DFT (PBE) predicts that BaAu3Ge (I4mm) has a volume of 24.1 Å^3/atom.

DFT (PBEsol) predicts that hexagonal Hf₃Ir₃Ge₂Si (P6̄2m) has a volume of 15.8 Å^3/atom.

r2SCAN+D4 predicts that monoclinic Si₄OCl₄ (Pm) has a volume of 24.4 Å^3/atom.

r2SCAN+rVV10 gives orthorhombic vanadium(III) oxybromide (Pmmn) a volume of 17.9 Å^3/atom. In experiments on it, the volume is 17.92 Å³/atom (diffraction).

vdW-DF3-opt2 gives hexagonal AgNb₃S₆ (P6̄2m) a volume of 20.2 Å^3/atom.

r2SCAN meta-GGA predicts that YSc3Ge2C (I4mm) has a volume of 19.9 Å^3/atom.

r2SCAN meta-GGA predicts that Ta3PTe3 (P63/m) has a volume of 23.2 Å^3/atom.

HSE06 hybrid DFT gives rhombohedral AgCdBr₃ (R3̄) a volume of 31.1 Å^3/atom.